Calculated properties

FeCo2Si in P4/mmm / OFR2 (remark: doubtful: it includes the strain energy of another functional's geometry) / formation energy per atom: -0.34 eV/atom [experiment: FeCo2Si (Fm-3m): formation enthalpy -154 kJ/mol (powder, 298 K, high-temperature direct synthesis calorimetry)]
orthorhombic Sc$_3$SbIn$_2$F$_{14}$ in Imm2, under an applied pressure of 15 GPa / r2SCAN / longest F bond length in the first coordination shell: 2.496 Å / relative change in volume ΔV/V$_0$: -13.50 %